Computed values

## CuAg [P-6m2], lattice fixed to that of PdAg
MS2 results
density of states within about 0.2 eV of the Fermi level: 0.324 states/eV per atom
mean Fermi velocity: 11.11 10⁵ m/s

## Cd<sub>3</sub>SbBr<sub>2</sub>Cl [Pm]
PBEsol+D3(BJ) results
mean electron effective mass: 0.14 electron masses

## RbScGeCl6 [P312], -1.5% biaxial strain in the (10-10) plane
evGW0@r2SCAN results
calculated band gap: 6.31 eV

## MgRbCl3 [Pm-3m]
vdW-DF-cx results
calculated band gap: 4.27 eV

## InAl4Sb5 [R3m]
PET-OMat-S (machine-learned potential) results
remark: without LO-TO splitting
highest zone-center phonon frequency: 315 cm⁻¹

## Zn<sub>2</sub>Y<sub>6</sub>Ga<sub>3</sub>Si [I4mm], lattice fixed to that of Mg<sub>2</sub>Y<sub>6</sub>Ga<sub>3</sub>Si
r2SCAN+SOC results
density of states within about 0.4 eV of the Fermi level: 0.526 states/eV per atom

## MgCd2SeSTe [Cm]
vdW-DF2 results
formation energy: -0.85 eV per atom

## LaZrGe [P4/nmm]
PBEsol results
remark: without LO-TO splitting
highest zone-center phonon frequency: 217 cm⁻¹

## B2 CoAl
PET-OMAD-S (machine-learned potential) results
Poisson's ratio (Hill average): 0.238
longitudinal speed of sound in a polycrystal: 7.237 km/s
transverse speed of sound in a polycrystal: 4.244 km/s
elastic Debye temperature: 625.3 K
experiment: Debye temperature = 630 K (calorimetric, adiabatic low-temperature calorimetry)

## AuPbAs [R3m]
PET-MAD-S 1.6+D3(BJ) (machine-learned potential) results
volume: 31.6 Å³ per atom

## Zr<sub>4</sub>CdGa [I422], uniaxial strain ∥ [110]: -2%
MACE-MPA-0 (machine-learned potential) results
remark: without LO-TO splitting
highest zone-center phonon frequency: 179 cm⁻¹

## HfZr2N [C2], -0.5% uniaxial strain along [100]
MACE-MPA-0 (machine-learned potential) results
remark: without LO-TO splitting
highest zone-center phonon frequency: 479 cm⁻¹

## RbFeO6Cl [P312]
AM05 results
largest spin moment on one atom: 1.603 μB

## ScRhAu<sub>2</sub> [P4/mmm]
AM05 results
calculated band gap: 0.00 eV

## AuCu4 [I4/m]
r2SCAN results
lattice constant a: 5.881 Å
lattice constant c: 3.683 Å
density: 11.76 g/cm³
mean distance to the nearest neighbour: 2.551 Å

## HfTiB4 [P6/mmm], 1 + 1 superlattice
PBEsol+DMFT results
largest lasting moment of a d shell in the paramagnet: 0.000 μB
largest instantaneous moment of a d shell: 1.550 μB
mass enhancement of the quasiparticles: 1.058

## Mg<sub>3</sub>Te<sub>2</sub>Se [Immm]
r2SCAN+D3(BJ) results
remark: doubtful
mean electronic relative permittivity: 6.965
long-wavelength refractive index (mean over directions): 2.639

## B2 RuAl [Pm-3m], -3.6% uniaxial strain along [001], other dimensions held
TASK results
resistivity times mean free path, ρλ (in the basal plane): 5.694 10⁻¹⁶ Ω m²
resistivity times mean free path, ρλ (along c): 5.046 10⁻¹⁶ Ω m²

## ScInN2 [Pmma]
SCAN+rVV10 results
formation energy: -1.05 eV per atom

## Sn<sub>4</sub>S<sub>5</sub> [I4/m]
LDA results
formation energy: -0.52 eV per atom

## Y<sub>2</sub>CuGa<sub>3</sub> [Cm]
PBEsol results
formation energy: -0.65 eV per atom

## GdFe<sub>2</sub>Si<sub>2</sub> [I4/mmm], lattice fixed to that of LaFe<sub>2</sub>Si<sub>2</sub>
PBEsol results
lowest optical phonon at the zone centre (negative if imaginary): 114.2 cm⁻¹

## In3Ga3Se2STe3 [P1]
LDA results
remark: doubtful: it includes the strain energy of another functional's geometry
energy of mixing from InGaSeTe and InGaSTe in the Cm structure: -0.403 meV/atom

## Mg<sub>2</sub>AlIn<sub>3</sub>Se<sub>8</sub> [R-3m]
PET-OMAD-S (machine-learned potential) results
transverse speed of sound in a polycrystal: 1.669 km/s
elastic Debye temperature: 192.6 K